DFT-LDA predicts that a (11$\bar{2}$0) surface slab of TaN (tantalum(III) nitride) (roughly 7 Å in thickness, outermost Ta sites occupied by Mo) has a density of states within about 0.2 eV of the Fermi level of 0.652 states/eV per atom and a largest spin moment on one atom of 0.000 μB. DFT (r2SCAN) gives the (100) Sr$_{2}$LaTaAs$_{4}$ surface (No. 12) (7.1 Å thin film) a density of states within about 0.2 eV of the Fermi level of 0.505 states/eV per atom. DFT (PBE) gives a (11-20) film of NiAl (about 8 Å thick ({110} on the underlying cubic axes), with Ga for the outermost Al) a density of states within about 0.2 eV of the Fermi level of 0.610 states/eV per atom. PBE+D3(BJ) gives CuO (copper monoxide) (No. 131) a density of states within about 0.2 eV of the Fermi level of 0.563 states/eV per atom and a mean Fermi velocity of 2.926 10⁵ m/s. DFT (PBEsol) gives a (110) surface slab of WSi$_{2}$ (tungsten silicide) (roughly 9 Å in thickness, outermost W sites occupied by Mo) a density of states within about 0.2 eV of the Fermi level of 0.469 states/eV per atom. DFT (PBEsol) gives Hf$_{2}$W$_{2}$N$_{5}$ (No. 12) a density of states within about 0.2 eV of the Fermi level of 0.210 states/eV per atom. DFT (PBEsol) predicts that ordered Zr$_{0.2}$Ti$_{0.8}$N (No. 71) has a density of states within about 0.2 eV of the Fermi level of 0.393 states/eV per atom. DFT (r2SCAN) gives the (010) ZrNbZn$_{2}$ surface (No. 38) (7.9 Å thin film) a density of states within about 0.2 eV of the Fermi level of 1.008 states/eV per atom. DFT-LDA predicts that InGaSbAs (P3m1) has a density of states within about 0.2 eV of the Fermi level of 0.113 states/eV per atom. DFT (PBEsol) gives full-Heusler FeCo$_{2}$Ge (remark: doubtful) a density of states within about 0.2 eV of the Fermi level of 0.827 states/eV per atom and a spin polarisation near the Fermi level of -53.29 %. DFT-LDA gives the (100) surface of SnSb (tin antimonide) (No. 123) (9.3 Å thin film) a density of states within about 0.2 eV of the Fermi level of 0.557 states/eV per atom. DFT (PBE) gives the (010) surface of CuSe$_{2}$ (copper diselenide) (No. 58) (6.1 Å thin film) a density of states within about 0.2 eV of the Fermi level of 0.512 states/eV per atom. DFT (PBEsol) gives the (010) surface of Nb2GeS (Imm2) (5.2 Å film) a density of states within about 0.2 eV of the Fermi level of 0.781 states/eV per atom. PBEsol+D3(BJ) predicts that the (001) surface of Sr$_{2}$CuO$_{3}$ (distrontium copper trioxide) (No. 71) (6.3 Å thin film) (remark: doubtful) has a density of states within about 0.2 eV of the Fermi level of 0.110 states/eV per atom. DFT-LDA predicts that the (111) PdCd$_{3}$ surface (No. 221) (9.6 Å thin film) (remark: doubtful) has a density of states within about 0.2 eV of the Fermi level of 0.522 states/eV per atom. DFT (PBE) gives the (100) ordered TiSi$_{0.5}$Sn$_{0.5}$ surface (No. 31) (7.6 Å thin film) a density of states within about 0.2 eV of the Fermi level of 0.788 states/eV per atom. DFT (r2SCAN) predicts that the (100) MnFe$_{6}$ surface (No. 12) (10.1 Å thin film) has a density of states within about 0.2 eV of the Fermi level of 0.870 states/eV per atom, a spin polarisation near the Fermi level of -64.48 % and a largest spin moment on one atom of 3.073 μB. DFT (PBEsol) predicts that CsCl-type iron monoaluminide has a density of states within about 0.2 eV of the Fermi level of 1.116 states/eV per atom, a mean Fermi velocity of 3.069 10⁵ m/s, a spin polarisation near the Fermi level of -75.22 % and a largest spin moment on one atom of 0.757 μB. Measurements on it find an ordered moment of 0 μB (for Fe). DFT-LDA predicts that L10 NiFe (No. 123) has a density of states within about 0.2 eV of the Fermi level of 0.704 states/eV per atom, a mean Fermi velocity of 4.063 10⁵ m/s, a spin polarisation near the Fermi level of -31.83 % and a largest spin moment on one atom of 2.524 μB. Experimentally, NiFe (alloy, Fm-3m) has an ordered moment of 2.6 μB (for Fe, neutron diffuse scattering). DFT (PBEsol) predicts that the (001) TaMoO$_{4}$ surface (No. 14) (5.0 Å thin film) has a density of states within about 0.2 eV of the Fermi level of 0.540 states/eV per atom. DFT (PBE) gives a (111) surface slab of CeSn$_{3}$ (roughly 8 Å in thickness, outermost Ce sites occupied by Y) (remark: doubtful) a density of states within about 0.2 eV of the Fermi level of 0.813 states/eV per atom. DFT (PBEsol) predicts that the (110) surface of CsCl-type LiHg (Pm-3m) (6.9 Å film) has a density of states within about 0.2 eV of the Fermi level of 0.343 states/eV per atom. PBEsol+SOC gives the (0001) surface of rhombohedral Sb (R-3m) (11.0 Å film) (remark: doubtful: the k-mesh, or the interpolation on it, may be too coarse) a density of states within about 0.2 eV of the Fermi level of 0.089 states/eV per atom. DFT-LDA gives the (110) surface of CuAl4 (Immm) (9.0 Å film) a density of states within about 0.2 eV of the Fermi level of 0.384 states/eV per atom. r2SCAN+D3(BJ)-ATM predicts that the (110) body-centered cubic molybdenum surface (15.5 Å thin film) has a density of states within about 0.2 eV of the Fermi level of 0.684 states/eV per atom. rev-vdW-DF2 gives LiFeI$_{4}$ (No. 12) a density of states within about 0.2 eV of the Fermi level of 0.963 states/eV per atom, a spin polarisation near the Fermi level of -17.56 % and a largest spin moment on one atom of 3.385 μB. DFT (PBE) predicts that the (010) surface of TiGe$_{2}$ (titanium digermanide) (No. 71) (5.3 Å thin film) has a density of states within about 0.2 eV of the Fermi level of 0.725 states/eV per atom. DFT (PBE) predicts that GeNiSi (No. 216) has a density of states within about 0.2 eV of the Fermi level of 0.347 states/eV per atom and a mean Fermi velocity of 7.632 10⁵ m/s. DFT (PBE) predicts that the (10$\bar{1}$0) surface of RbC$_{8}$ (rubidium graphite) (No. 191) (12.9 Å thin film) has a density of states within about 0.2 eV of the Fermi level of 0.460 states/eV per atom. DFT (PBE) gives the (010) FeB-type hafnium monosilicide surface (5.6 Å thin film) a density of states within about 0.2 eV of the Fermi level of 0.361 states/eV per atom. DFT (PBE) predicts that the (010) orthorhombic platinum monosilicide surface (5.5 Å thin film) has a density of states within about 0.2 eV of the Fermi level of 0.398 states/eV per atom. DFT (r2SCAN) gives a sheet of ZrSeTe (P3m1) (3 layers) a density of states within about 0.2 eV of the Fermi level of 0.185 states/eV per atom.